Computed values

[DFT-PBEsol] 4H-metallic silver, started as P63/mmc: electronic DOS in a window of about ±0.2 eV centered on the Fermi energy = 0.272 states/eV per atom, avg. Fermi velocity vF = 13.61 10⁵ m/s, direction-averaged ωp = 8.972 eV, Drude ħω_p (ab-plane component) = 8.947 eV, ħω_p,c = 9.023 eV, ρ0λ averaged over transport directions = 8.514 10⁻¹⁶ Ω m²; vs measured: Ag (Fm-3m): plasma energy 9.2 eV (Drude fit with constant interband permittivity), plasma energy 9.2 eV (optical constants)
[DFT-r2SCAN] Sr3MnRuO6 [R-3c]: largest atomic spin magnetic moment = 4.350 μB
[DFT-PBE] ordered Mg0.5Zn0.5O [P3m1]: unit-cell edge length a = 3.298 angstrom, cell parameter along the c axis = 10.44 angstrom, crystallographic density Dx = 4.112 g cm⁻³, ⟨dNN⟩ = 1.996 angstrom, shortest Zn–X distance (X in the first shell) = 2.002 angstrom, maximum first-shell bond length around zinc = 2.020 angstrom
[PBE+U] BaScMn4O7 [C2]: mean atomic volume = 14 Å³/atom
[DFT-PBE] α-LiAlO2 [R-3m], -0.75% biaxial strain in the (0001) plane: directional harmonic mean hole mass ⟨1/mh*⟩⁻¹ = 1.727 mₑ
[DFT-PBEsol] Pd3Pt3Si2 [Pmmm]: unit-cell edge length a = 3.838 angstrom, length of lattice vector b = 3.885 angstrom, cell parameter along the c axis = 7.583 angstrom, crystallographic density Dx = 14.11 g cm⁻³, ⟨dNN⟩ = 2.694 angstrom
[DFT-HSE06] CdPbSTe [R3m]: calculated Eg^dir = 1.451 eV
[rev-vdW-DF2] Sn2SeTe [Amm2], +3% biaxial strain in the (001) plane: maximum first-shell bond length around tellurium = 3.220 angstrom, lattice strain perpendicular to the (001) planes = -0.538 %
[DFT-HSE06] InTe [P63/mmc]: calculated Eg = 0.7 eV; vs measured: InTe (P63/mmc): band gap 2.1 eV (film, 1 layer, scanning tunnelling spectroscopy)
[DFT-r2SCAN] cesium rubidium iron oxide Cs5RbFe2O5 [Cm]: largest atomic spin magnetic moment = 3.500 μB
[DFT-PBE] MgBaF2Br2 [Cm], on the lattice of BaMgF2Cl2: electron effective mass m* = 0.87 mₑ
[PET-OMat-S (machine-learned potential)] ordered CdSe0.5Te0.5 [P3m1]: mean atomic volume = 33 Å³/atom
[DFT (LDA)] zinc monoxide [P63/mmc]: mean atomic volume = 13 Å³/atom; vs measured: ZnO (P63mc): volume 11.90 Å³/atom (293 K, diffraction)
[DFT (LDA)] AlGaNP [P3m1], +3% uniaxial strain along [0001], other dimensions held: elastic strain energy = 10.39 meV/atom, uniaxial stress (tension positive) = 7.426 GPa
[PBE+D3(BJ)] tantalum(IV) telluride [R-3m], +3% uniaxial strain along [11-20]: minimum optical phonon frequency ω_min at the Γ point (imaginary modes negative) = 110.0 1/cm
[rSCAN] SnGeSi2O8 [Immm]: ΔEf = -2.3 eV per atom
[LDA (VWN)] WMo3N4 [P2/m] (remark: doubtful: the cells may differ in a second way, such as a distortion that only some of them made, so their differences needn't come from the stated change): electronic DOS in a window of about ±0.4 eV centered on the Fermi energy = 0.474 states/eV per atom
[rev-vdW-DF2] AlB2N3 [P3m1] (remark: doubtful: the cell's symmetry or starting geometry may have kept it from a lower structure): mean atomic volume = 9 Å³/atom
[GFN1-xTB (tight binding)] Ti2CN [R-3m], -1.2% uniaxial strain along [1-100]: mean atomic volume = 9 Å³/atom
[DFT-PBEsol] Nb4C3N [Pm-3m]: mean atomic volume = 11 Å³/atom
[DFT-PBEsol] Ta2NbMoCo8 [P3m1], +1.6% uniaxial strain along [0001]: electronic DOS in a window of about ±0.4 eV centered on the Fermi energy = 1.529 states/eV per atom, spin polarization near the Fermi level = -10.90 %, largest atomic spin magnetic moment = 0.992 μB
[PET-OMat-S (machine-learned potential)] Sn2SSe [P4/mmm]: mean atomic volume = 26 Å³/atom
[MACE-MPA-0 (machine-learned potential)] titanium lanthanum boride Ti3LaB [Pm-3m] (remark: without LO-TO splitting): top zone-centre optical mode = 420 1/cm
[PBE+D3(BJ)] bismuth tellurium chloride [P63mc], -0.8% biaxial strain in the (0001) plane: mean atomic volume = 32 Å³/atom